Calculated properties

compound	symmetry	case	method	remark	V/N [Å^3/atom]	experiment
cubic ordered CdSe₀.₇₅S₀.₂₅	P4̄3m, no. 215	-	PBE+D3(BJ)+U	-	27.8	-
LiAl	P4/mmm	-	GGA-PBEsol	-	15.2	-
orthorhombic ordered PdGe₀.₅Si₀.₅	Pmc2₁, no. 26	(001)-plane biaxial strain: -3%	GGA-PBEsol	-	14.8	-
rhombohedral YInN₂	R3̄m, no. 166	-	RPBE	-	14.1	-
cubic VO₂ (vanadium dioxide)	Pa3̄, no. 205	pressure: 8 GPa	GGA-PBE	-	9.0	VO2 (P21/c) at ambient pressure: volume = 9.84 Å³/atom (diffraction)
B2 NiMn	Pm-3m	-	GGA-PBE	-	12.4	volume = 13.23 Å³/atom (diffraction)
rhombohedral AgCuAl₂	R3m, no. 160	(112̄0)-plane biaxial strain: -1%	EAM (force field)	-	15.5	-
WRu3O8	Pmmm	-	PET-MAD-S 1.6 (machine-learned potential)	-	10.7	-
Sr2ZrPbO6	P4/mmm	-	MACE-MPA-0 (machine-learned potential)	-	15.2	-
trigonal Ba₃SrTa₂O₉	P3̄m1, no. 164	-	MACE-MPA-0 (machine-learned potential)	-	16.1	Ba3SrTa2O9 (P63/mmc): volume = 16.34 Å³/atom (diffraction)
ζ-niobium(V) oxide	-	uniaxial strain ε = +0.8% along [010]	PET-OMat-S+D3(BJ) (machine-learned potential)	-	12.4	unstrained Nb2O5 (C2/c): volume = 11.91 Å³/atom (diffraction)
Sr2HfTiO6	Fm-3m	-	SevenNet-0 (machine-learned potential)	-	13.2	-
MgSnO2	P21/m	-	r2SCAN+D3(BJ)	-	15.5	-
monoclinic MnFeB₂	P2₁/m, no. 11	(001)-plane biaxial strain: +1%	MACE-MPA-0 (machine-learned potential)	-	7.9	-
orthorhombic AlB₅As₆	Amm2, no. 38	-	GFN1-xTB (tight binding)	-	17.4	-
cubic RuCo	Pm3̄m, no. 221	-	vdW-DF-cx	-	12.1	-
chalcopyrite copper gallium selenide	-	(001)-plane biaxial strain: -1.2%	GGA-PBEsol	-	21.5	unstrained CuGaSe2 (I-42d): volume = 21.76 Å³/atom (293 K, diffraction)
hexagonal HfTi₅N₆	P6̄m2, no. 187	-	GGA-PBEsol	-	9.7	-
tetragonal ordered Na₀.₅Li₀.₅H	P4/mmm, no. 123	(001)-plane biaxial strain: +1%	PET-OMAD-S+D3(BJ) (machine-learned potential)	-	10.4	-
BaCaO2	P-6m2	-	GGA-PBE	-	17.6	-
cubic Ba₂CoWS₆	Fm3̄m, no. 225	pressure: 8 GPa	MACE-MPA-0 (machine-learned potential)	-	19.7	-
murdochite-type Ni₆MnO₈	Fm3̄m, no. 225	uniaxial strain ε = -1.5% along [110]	GGA-PBE	not the ground state	9.8	unstrained Ni6MnO8 (Fm-3m): volume = 9.60 Å³/atom (diffraction)
tetragonal ordered Cd₀.₅Zn₀.₅S	P4̄m2, no. 115	(110)-plane biaxial strain: +1%	RPBE	-	24.4	-
tetragonal VWGe₂Si₂	P4/mmm, no. 123	-	GGA-PBEsol	-	13.7	-
cubic YAlS₃	Pm3̄m, no. 221	pressure: 2.5 GPa	DFT-LDA	-	18.2	-
tetragonal ordered W₀.₅Mo₀.₅Se₃	P4/mmm, no. 123	-	DFT-LDA	-	28.7	-
tetragonal YSi₂NbO₈	I4̄, no. 82	-	SevenNet-l3i5 (machine-learned potential)	-	10.3	-
monoclinic ordered Hf₀.₅Ti₀.₅WO₄	P2/m, no. 10	(001)-plane biaxial strain: -2.4%	PET-OMat-S (machine-learned potential)	doubtful: it relaxed to a cell whose proportions differ from the given one's by over 8%	11.8	-
rhombohedral ScSbSe₂Te	R3m, no. 160	-	PET-OMAD-S+D3(BJ) (machine-learned potential)	-	25.0	-
trigonal ordered SnS₀.₅Se₁.₅	P3m1, no. 156	(0001)-plane biaxial strain: -1.5%	PET-OMat-S+D3(BJ) (machine-learned potential)	-	24.5	-
cubic ZnTe (zinc telluride)	F4̄3m, no. 216	pressure: 1 GPa	Stillinger-Weber (force field)	-	27.9	ZnTe (F-43m) at ambient pressure: volume = 28.08 Å³/atom (diffraction)
trigonal AgInAsCl	P3m1, no. 156	-	r²SCAN	-	28.1	-